Calculated properties

Sr4Sb2O (I4mm) was studied in TM (remark: doubtful), where its calculated E_gap equals 0.98 eV. ZrPd5Ga (P4/mmm) was studied in r2SCAN meta-GGA, where its basal-plane resistivity due to electron-phonon scattering at 300 K equals 5.729 uOhm cm, its phonon-induced electrical resistivity in the c direction at 300 K equals 8.617 uOhm cm, its electron-phonon coupling strength λ equals 0.089 and its average distance an electron travels between collisions at 300 K equals 40.62 nm. Within HSE06 hybrid DFT, tetragonal LiCuAl2S4 (I-4) is found to have a calculated direct gap E_g,dir of 3.624 eV. monoclinic Co3NiF4Br4 (Cm) was studied in r2SCAN meta-GGA, where its largest single-site spin moment (m_max) equals 2.609 Bohr magnetons. Within r2SCAN meta-GGA, orthorhombic Ba2CdO3 (Immm) (remark: doubtful) is found to have an electron effective mass of 0.61 m_0. Within r2SCAN meta-GGA, trigonal AgTlGeCl6 (P312) is found to have an average volume per atom of 29.0 Å^3/atom. SrAu4P2 (R-3m) was studied in PET-MAD-S 1.6 (machine-learned potential), where its elastic stiffness c44 equals 14.12 GPa, its Poisson's ratio (Voigt–Reuss–Hill average) equals 0.394, its polycrystalline longitudinal sound velocity equals 2.973 km s⁻¹, its transverse acoustic velocity v_T in polycrystalline form equals 1.245 km s⁻¹ and its Debye temperature (elastic) equals 154.1 K. Within rVV10, SnI2 (P3m1) (+2.25% shear strain between [0001] and [1-100]) is found to have a calculated direct gap E_g,dir of 1.552 eV. In the lab, SnI2 (layered 2H-PbI2 type (1T) monolayer, P-3m1) shows a band gap of 2.9 eV (monolayer, film, scanning tunnelling spectroscopy). InGa2P2As (I-4m2) (+2.4% biaxial strain in the (001) plane) was studied in optB88-vdW, where its E(ε) − E(0) equals 8.170 meV/atom and its average in-plane normal stress (+ tensile, − compressive) equals 2.268 GPa. Within rVV10, 1T-vanadium ditelluride (shear strain of +6.75% between the [1-100] and [11-20] directions) is found to have a lowest Γ-point phonon frequency excluding acoustic modes (imaginary reported as negative) of 95.75 cm^-1. ScAgO2 (P63/mmc) (+1% biaxial strain in the (0001) plane, other dimensions held) was studied in r2SCAN meta-GGA, where its calculated direct gap E_g,dir equals 3.082 eV. tetragonal BaInAu2Zn (I-4m2) was studied in DFT (PBEsol), where its average volume per atom equals 23.9 Å^3/atom. Within DFT-LDA, cubic VSi2 (vanadium disilicide) (Fm-3m) (remark: doubtful: it includes the strain energy of another functional's geometry) is found to have a total energy with respect to the P6422 structure of 775.0 meV/atom. cubic Ba2CdSeO6 (Fm-3m) was studied in MS2, where its average volume per atom equals 13.7 Å^3/atom. tetragonal Zr2TiCu (P4/mmm) was studied in WC+SOC, where its density of states within about 0.2 eV of the Fermi energy equals 0.828 states/eV per atom and its average electron speed at the Fermi level equals 2.904 10⁵ m/s. Within HISS, tetragonal NaGaO2 (sodium gallate) (I-42d) is found to have a calculated E_gap of 5.57 eV. monoclinic BaSr2Tl3S3Cl3 (Cm) (+2% biaxial strain in (001), no Poisson relaxation) was studied in r2SCAN meta-GGA, where its static relative permittivity equals 10.5. Within rev-vdW-DF2, tetragonal Ti4WRu (P4/mmm) is found to have a density of states within about 0.2 eV of the Fermi energy of 1.485 states/eV per atom. Within PET-MAD-S 1.6 (machine-learned potential), tetragonal AgCu2I4 (P-42m) ((001) plane strained biaxially by +2.4%) (remark: without LO-TO splitting) is found to have a highest optical phonon frequency at Γ of 157 cm^-1. hexagonal VTiGe (P-62m) was studied in TM, where its density of states within about 0.2 eV of the Fermi energy equals 0.793 states/eV per atom. BaNiSnSb (Cmcm) was studied in DFT (PBEsol), where its lowest Γ-point phonon frequency excluding acoustic modes (imaginary reported as negative) equals 41.91 cm^-1. rhombohedral AgTaCl6 (R-3) was studied in r2SCAN meta-GGA (remark: without LO-TO splitting), where its highest optical phonon frequency at Γ equals 377 cm^-1. Within HISS, trigonal LaAlWO6 (P312) is found to have a calculated direct gap E_g,dir of 5.340 eV. Within rVV10, rhombohedral ZrS2 (zirconium disulfide) (R-3m) (remark: doubtful) is found to have a c-axis phonon thermal conductivity κ_ph at T = 300 K of 2.407 W/(m K). Experiment gives ZrS2 (P-3m1) a thermal conductivity of 2.22 W/(m K). Within rVV10, trigonal Ti2Sn3S7Se3 (P3m1) is found to have an average volume per atom of 23.1 Å^3/atom. Within AM05, zincblende Si0.5Ge0.5 (shear strain of +3.6% between the [001] and [110] directions) is found to have a calculated direct gap E_g,dir of 1.315 eV. tetragonal MgSe (magnesium selenide) (P42/mnm) ((100) plane strained biaxially by +1.6%) was studied in DFT (PBEsol), where its static relative permittivity equals 7.2. Within PET-OMat-S (machine-learned potential), GdIr (P63/mmc) (remark: without LO-TO splitting) is found to have a highest optical phonon frequency at Γ of 141 cm^-1. Within r2SCAN meta-GGA, orthorhombic Mg4SnTe5 (Immm) is found to have a lowest Γ-point phonon frequency excluding acoustic modes (imaginary reported as negative) of 51.61 cm^-1. orthorhombic Cu2HgTiSe2Te2 (Fmm2) was studied in DFT (PBEsol), where its formation enthalpy equals -0.31 eV atom⁻¹. orthorhombic ordered Mg0.2Cd0.4Zn0.4O (Imm2) was studied in HSE06 hybrid DFT, where its calculated E_gap equals 1.88 eV. Within HSE06 hybrid DFT, chalcopyrite cadmium silicon arsenide ((100) plane strained biaxially by -1%) is found to have a lowest Γ-point phonon frequency excluding acoustic modes (imaginary reported as negative) of 51.01 cm^-1.